DFT results

Calculations on the (11-20) surface of sodium yttrium fluoride NaYF4 (R-3m) (7.9 Å film) with DFT (PBE) yield a surface energy of 0.44 J/m².
Calculations on a two-dimensional structure of ordered Hf0.5Zr0.25Ti0.25S2 (P2/m) (1 layer) with HSE06 hybrid DFT yield an electron affinity of 5.23 eV.
With DFT (PBE), we obtain for a neutral tin vacancy defect in tin sulfide SnS2 (I-42d) (30-atom cell) a mean outward shift of the defect site's first shell of neighbours of -0.769 Å and a largest shift of a host atom of 1.148 Å.
Calculations on ordered Cd0.75Zn0.25Te0.75S0.25 (R3m) with Stillinger-Weber (force field) yield a volume of 30.0 Å³ per atom.
With r2SCAN+rVV10, we obtain for a sheet of C (R-3m) (2 layers) (remark: doubtful) a work function of 4.30 eV. Experimentally, C (graphene monolayer, P63/mmc) has a work function of 4.47 eV (monolayer, UPS).
Calculations on NiCuAl (Imm2) with DFT-LDA yield a density of states within about 0.2 eV of the Fermi level of 0.478 states/eV per atom and a mean Fermi velocity of 6.237 10⁵ m/s.
With DFT (PBE), we obtain for ordered Ga0.6Al0.4As0.2Sb0.8(100) surface (Imm2) (4.3 Å film) a computed band gap of 0.83 eV.
Calculations on a neutral gold vacancy in Au (I4/mmm) (under +1.6% of biaxial strain in the (001) plane, 27-atom cell) with revPBE+D3(BJ) yield a density of states within about 0.4 eV of the Fermi level of 0.254 states/eV per atom.